zinc selenide (ZnSe), under an applied pressure of 2 GPa by PET-OMat-S (machine-learned potential) -> V/N 22.9 Å³/atom [experiment: ZnSe (F-43m) at ambient pressure: volume 22.55 Å³/atom (diffraction)]
chalcopyrite lithium gallium telluride in I-42d, No. 122 by LDA -> E_f -0.59 eV atom⁻¹
tetragonal Ta2Mo2CN in I-4m2, No. 119 by MACE-MPA-0 (machine-learned potential) -> elastic stiffness c44 72.45 GPa, Voigt-Reuss-Hill Poisson ratio ν_VRH 0.350, polycrystalline longitudinal sound velocity 5.045 km/s, transverse elastic wave velocity in the polycrystal 2.422 km/s, Debye temperature from elastic constants 347.5 K
cubic tin telluride by PBEsol -> B0 47 GPa [experiment: bulk modulus 37.8 GPa (isotropic average of measured elastic constants)]